At the LDA level, Fe<sub>2</sub>CoPt in R3m, No. 160 shows a net magnetic moment of 1.8 μB/atom.
According to rVV10, MnGa<sub>4</sub> in Im-3m, No. 229 has a net magnetic moment of 0.0 μB/atom.
According to LDA, hetaerolite (zinc manganite) (+2.4% [001] uniaxial strain) (remark: not the ground state) has a net magnetic moment of 1.1 μB/atom.
According to PW91+U, Mn<sub>3</sub>NCl<sub>3</sub> in Pm-3m, No. 221 (constrained to the Mg<sub>3</sub>NCl<sub>3</sub> lattice) has a net magnetic moment of 2.1 μB/atom.
According to HSE06, Co<sub>3</sub>Sn<sub>2</sub>S<sub>2</sub> in R-3m, No. 166 has a net magnetic moment of 0.1 μB/atom. In the lab, it shows a saturation moment per atom of 0.1412 μB (single crystal, 50 K, saturation magnetisation from M-H loop).
According to PBEsol, Ce<sub>2</sub>TeS in P4/mmm, No. 123 (remark: doubtful) has a net magnetic moment of 0.3 μB/atom.
According to PBEsol, L12 Ni3Fe in Pm-3m has a net magnetic moment of 1.2 μB/atom. Measurements on it find a saturation moment per atom of 1.183 μB (magnetic induction).
At the PBE level, Zr<sub>10</sub>Cr<sub>3</sub>Ge in Ama2, No. 40 shows a net magnetic moment of 0.0 μB/atom.